First-principles data

DFT-PBE predicts that WVSe2Te2 (P3m1) has a magnetic moment of 0.15 μB per atom.
DFT-PBEsol gives Au4InSn (R3) an electronic density of states near the Fermi level (within about 0.2 eV) of 0.291 states/eV per atom.
DFT (LDA) gives MnFe5Ni6 (P4/mmm) an electronic density of states near the Fermi level (within about 0.4 eV) of 1.119 states/eV per atom, a DOS spin polarization near E_F of -4.35 % and a maximum local spin moment of 2.404 μB.
DFT-PBE predicts that CdLaScO4 (I4mm) has a calculated min. direct gap of 1.779 eV.
vdW-DF predicts that NbP2 (I4/mmm) has an average volume per atom of 15.3 Å^3/atom.
DFT-PBE predicts that Ba6GeN2Te (P-6m2) has a ρ_calc of 5.234 g/cm³, a mean nearest-neighbour (NN) spacing of 2.907 angstrom, a unit cell dimension a of 7.589 angstrom, a unit cell dimension c of 6.693 angstrom and an avg. NN distance at the Ge site (12 neighbors) of 3.914 angstrom.
PBE+D3(BJ) predicts that Mo3TiSe8 (Pmm2) has a formation energy per atom of -0.73 eV/atom.
PBE+D3(BJ) predicts that InGaS2 (P-6m2) (at 1 GPa) has a calculated min. direct gap of 1.032 eV.
PBE0 gives orthorhombic CsPbBr3 (Pnma) (-1.2% biaxial strain in the (001) plane) a calculated min. direct gap of 4.542 eV.
vdW-DF2 predicts that Al3P2As (I-4m2) has a bulk modulus of 66 GPa.
When unstrained GeO2 (rutile, P42/mnm) is measured, the band gap is 4.68 eV (10 K, optical absorption). GW (G0W0 from PBE) gives rutile GeO2 (P42/mnm) (+1.5% biaxial strain in the (001) plane) a calculated E_gap of 2.90 eV.
SevenNet-0 (machine-learned potential) predicts that ordered In0.5Al0.5Sb (P3m1) (-1.2% biaxial strain in the (0001) plane) has a lowest zone-centre optic mode frequency (negative when imaginary) of 43.50 1/cm.
DFT-PBEsol gives Cs4CdPb3Br12 (Im-3m) an average volume per atom of 38.6 Å^3/atom.
PET-MAD-S 1.6 (machine-learned potential) gives ordered Sn0.5Ge0.5 (P6_3/mmc) an average volume per atom of 24.5 Å^3/atom.
DFT-PBE predicts that Ni5Al3 (Cmmm) (-3% biaxial strain in the (001) plane, other dimensions held) (remark: doubtful: the k-mesh, or the interpolation on it, may be too coarse) has an electronic density of states near the Fermi level (within about 0.2 eV) of 0.460 states/eV per atom.
DFT-PBE gives RuNi3Ge2Si2 (Pm) an electronic density of states near the Fermi level (within about 0.2 eV) of 0.267 states/eV per atom.
PET-MAD-S 1.6 (machine-learned potential) gives ordered Hf0.5Zr0.5N (P4/nmm) (remark: without LO-TO splitting) a highest-frequency Γ mode without LO–TO splitting of 501 1/cm.
In the lab, CdTe (P63mc) shows a band gap of 1.47 eV (film, UV-Vis absorption). WC gives wurtzite CdTe a calculated E_gap of 0.52 eV.
MACE-MPA-0 (machine-learned potential) gives Cu2ZnHfO4 (P-3m1) a VRH shear modulus G of 17.58 GPa, a VRH Young's modulus of 50.63 GPa, a C11 of 182.9 GPa, a C12 of 90.39 GPa, a C13 of 120.8 GPa and a C33 of 299.6 GPa.
DFT-PBE gives ferroelectric orthorhombic HfO2 (-1% biaxial strain in the (001) plane) a reciprocal of the direction-averaged inverse hole effective mass of 1.957 mₑ and a mean in-plane stress σ_∥ (positive = tensile) of -4.641 GPa.
DFT (LDA) gives LiRuN (P6_3mc) (+0.8% biaxial strain in the (0001) plane) a calculated min. direct gap of 1.004 eV.
DFT-PBEsol gives ordered Sn0.5Ge0.5Se0.5S1.5 (P1) (-1.5% uniaxial strain along [001], other dimensions held) a strain-induced change in total energy of 1.005 meV per atom and a stress along the uniaxial loading direction (positive for tension) of -0.669 GPa.
As measured, unstrained FeNi3 (Pm-3m) has a volume of 11.14 Å³/atom (diffraction). MACE-MPA-0 (machine-learned potential) predicts that L12 FeNi3 (Pm-3m) (+0.5% uniaxial strain along [111]) has an average volume per atom of 11.2 Å^3/atom.
EAM (force field) gives Co3Ni4Fe (P2/m) an average volume per atom of 11.1 Å^3/atom.